Computed values

ordered CdSe0.8Te0.2 (No. 160) was studied in GW (G₀W₀@r2SCAN), where its calculated lowest direct bandgap equals 0.987 eV. In experiments on CdSe0.8Te0.2 (alloy, P63mc), the band gap is 1.56 eV (film, optical absorption). Within r2SCAN+rVV10, intermetallic Nb4ZrFe5 (No. 123) (at 6 GPa) is found to have a net magnetization of 0.46 μ_B/atom. Within r2SCAN+D3(BJ), C4H7BrINS2 (Cc) is found to have a shortest H–neighbor distance in the first coordination shell of 1.084 angstrom and a maximum distance from H to its first-shell neighbors of 1.096 angstrom. Within r²SCAN, TiMoSi6C8 (No. 160) is found to have an atomic volume of 11.0 A^3/atom. Within r²SCAN, the mercury cadmium zinc selenide HgCdZnSe3 (No. 44) is found to have a ΘD (elastic) of 187.9 K. AuSi4Sb2 (No. 12) (-1% biaxial strain in the (001) plane) was studied in HISS, where its atomic volume equals 21.0 A^3/atom. Within r²SCAN, hexagonal diamond (carbon) is found to have a calculated band gap of 3.60 eV. When C (diamond) is measured, the band gap is 5.5 eV (indirect, CVD diamond, EELS). intermetallic NdPd2Sn2 (No. 139) was studied in HSEsol (remark: doubtful: the run may have ended in a false, metastable or unconverged electronic or spin state), where its electronic DOS in a window of about ±0.2 eV centered on the Fermi energy equals 1.139 states/eV per atom, its spin polarisation in the vicinity of the Fermi level equals 56.18 % and its maximum local spin moment equals 3.595 μ_B.